ordered WS$_{0.5}$Te$_{0.5}$Se (space group Cm, No. 8); rVV10 (remark: doubtful: it relaxed to a cell whose proportions differ from the given one's by over 8%); computed E$_g$ 0.62 eV
ordered BaSe$_{0.25}$S$_{0.5}$Te$_{0.25}$ (space group Pmmm, No. 47), +0.5% [001] uniaxial strain; HSE06; computed E$_g$ 2.66 eV
TiNbC2 (space group P-6m2); r²SCAN; computed E$_g$ 0.00 eV
Li2RuBr6 (space group R-3); TM; computed E$_g$ 0.00 eV
Mg$_2$RuH$_6$ (space group Fm$\bar{3}$m, No. 225); DD-PBE0; computed E$_g$ 4.91 eV
MgS$_2$ (space group R$\bar{3}$m, No. 166); HSE03; computed E$_g$ 1.94 eV
In$_5$NP$_3$As (space group Imm2, No. 44); HSE06; computed E$_g$ 0.55 eV
SrCu$_2$Te$_2$ (space group I4/mmm, No. 139), +2.4% [100] uniaxial strain; HSE06; computed E$_g$ 1.08 eV
ordered In$_{0.5}$Al$_{0.5}$Sb (space group R3m, No. 160); AM05; computed E$_g$ 0.33 eV
boron nitride (space group P$\bar{6}$m2, No. 187); HSE06; computed E$_g$ 5.68 eV; vs measured: optical gap = 6.04 eV (deep-UV cryogenic micro-photoluminescence of the exciton)
BaZnSnSi2 (space group I-4m2); WC; computed E$_g$ 0.00 eV
ZrV$_2$Mo$_3$ (space group Cmmm, No. 65), at the lattice parameters of TiV$_2$Mo$_3$; LDA; computed E$_g$ 0.00 eV
SrTa$_2$S$_5$O (space group Cm, No. 8); r²SCAN; computed E$_g$ 1.58 eV
MoMn$_2$Al (space group Fm$\bar{3}$m, No. 225), ε$_{biax}$ = -4.5% in the (001) plane; rVV10; computed E$_g$ 0.00 eV
ordered GaSbTe$_{0.5}$S$_{1.5}$Se (space group P1, No. 1), at the lattice parameters of Ga$_2$Al$_2$TeS$_3$Se$_2$; WC; computed E$_g$ 0.32 eV
CuPb$_2$As$_3$ (space group Cc, No. 9), ε$_{biax}$ = -1.5% in the (010) plane; SG4; computed E$_g$ 0.00 eV